Bi2PCl2I, sheet by rev-vdW-DF2 => E_vac − E_CBM 3.93 eV
Al [Im-3m] by LDA => D(E) averaged from about 0.2 eV below to about 0.2 eV above EF 0.411 states/eV per atom, ⟨vF⟩ 16.43 10⁵ m/s
Cs2SrV4O12 [P4/mmm], [001] axis strained uniaxially by +1.5% by AM05 => hole effective mass mh* harmonically averaged over directions 2.953 m0
GeSi5 [Cm], +1.2% biaxial strain in the (001) plane by r2SCAN => volume 22.4 A^3/atom
W2MoSi6 [C222] by PET-OMat-S (machine-learned potential) => lowest zone-centre optic mode frequency (negative when imaginary) 142.2 cm-1
CV2 [P-3m1], +0.75% isotropic strain within the (0001) plane by MACE-MPA-0 (machine-learned potential) (remark: without LO-TO splitting) => highest Γ-point phonon frequency 551 cm-1
zinc-blende ZnS [F-43m], at 2 GPa by PBEsol+U => computed minimum direct band gap 2.328 eV [lab value: ZnS (β, F-43m) at ambient pressure: band gap = 3.6 eV (0 K)]
ordered In0.5Ga0.5Te [I222], [100] axis strained uniaxially by +2% by PET-OMat-S (machine-learned potential) => energy relative to the unstrained structure 1.659 meV per atom, uniaxial stress (+ tensile, − compressive) 0.845 GPa
GaAl5PAs5 [Cm] by MACE-MPA-0 (machine-learned potential) => bulk modulus B0 83 GPa
rock salt CdS [Fm-3m] by rSCAN => volume 20.2 A^3/atom [lab value: CdS (F-43m): volume = 24.81 Å³/atom (diffraction)]
CoPtSi2 [Pm], P = 12 GPa by PET-OMat-S (machine-learned potential) => volume 12.8 A^3/atom
Ca2SbF [R-3m] by PBE => me* 0.32 m0
AlBN2 [P-4m2], -2% isotropic strain within the (100) plane by PBE => c 4.058 Å, density 3.443 g/cm³, average nearest-neighbor distance 1.679 Å, shortest N–neighbor distance in the first coordination shell 1.621 Å, longest N bond length in the first coordination shell 1.836 Å, out-of-plane strain normal to (100) 0.842 %
GaCu3 [Pm-3m] by MACE-MPA-0 (machine-learned potential) (remark: without LO-TO splitting) => highest Γ-point phonon frequency 209 cm-1
LaCu2InO4 [C2/m], -1% isotropic strain within the (001) plane by HSE03 => computed minimum direct band gap 2.285 eV
HfZrP2Cl2, sheet by PBEsol (remark: doubtful) => valence band maximum below the vacuum level 6.56 eV
ordered MgS0.5Se0.5 [R3m] by PET-OMat-S (machine-learned potential) => formation energy from the elements -1.33 eV/atom
WC-type MoP, -2.4% axial strain along [0001] at fixed cross-section by LDA => lowest zone-centre optic mode frequency (negative when imaginary) 434.8 cm-1
baddeleyite (ZrO2), +2% (001) biaxial strain, out-of-plane dimension fixed by BLYP => computed minimum direct band gap 3.702 eV [lab value: unstrained ZrO2 (monoclinic, P21/c): smallest direct gap = 5.3 eV (electron energy loss spectroscopy)]
SnSiC2 [P63mc], +1.5% shear strain between [1-100] and [0001] by revPBE => hole effective mass mh* harmonically averaged over directions 0.520 m0
zinc blende ScN by PET-MAD-S 1.6 (machine-learned potential) => volume 14.4 A^3/atom [lab value: ScN (Fm-3m): volume = 11.46 Å³/atom (diffraction)]
GeSi3O8 [C2/m] by SevenNet-l3i5 (machine-learned potential) => formation energy from the elements -2.35 eV/atom
Hf3Ta3BC5 [Cm], +1.6% (001) biaxial strain, out-of-plane dimension fixed by PBEsol => average nearest-neighbor distance 2.265 Å, shortest C–neighbor distance in the first coordination shell 2.245 Å, longest C bond length in the first coordination shell 2.342 Å
ilmenite-type ZnSnO3 [R-3], +1% isotropic strain within the (0001) plane by rigid-ion Morse (force field) => lowest zone-centre optic mode frequency (negative when imaginary) 121.5 cm-1
CdHgSSe [P3m1], [0001] axis strained uniaxially by -1.6% by Stillinger-Weber (force field) => lowest zone-centre optic mode frequency (negative when imaginary) 65.03 cm-1
Heusler MnFe2Al by PET-OMat-S (machine-learned potential) (remark: not the ground state) => formation energy from the elements -0.21 eV/atom
Ag3Au3Sn2 [Pm] by PET-OMat-S (machine-learned potential) => volume 19.6 A^3/atom
MnP-type CrP, -4.5% (100) biaxial strain, out-of-plane dimension fixed by PBE => D(E) averaged from about 0.2 eV below to about 0.2 eV above EF 0.685 states/eV per atom, energy relative to the unstrained structure 80.29 meV per atom, mean biaxial stress (tension positive) -26.43 GPa
Mg2Cu5 [I4/mmm], +1.5% isotropic strain within the (001) plane by PET-MAD-S 1.6 (machine-learned potential) => volume 13.6 A^3/atom
Au3CuSn4 [C2/m], -3% isotropic strain within the (001) plane by PBE => longest Cu bond length in the first coordination shell 2.940 Å, out-of-plane strain normal to (001) 3.942 %
Sn2Si6C7Ge [P3m1], +2.4% (0001) biaxial strain, out-of-plane dimension fixed by PBE => D(E) averaged from about 0.4 eV below to about 0.4 eV above EF 0.091 states/eV per atom, mean biaxial stress (tension positive) 7.529 GPa
ZrMn2 Laves phase by LAK (remark: doubtful) => total magnetic moment per atom 0.88 μB per atom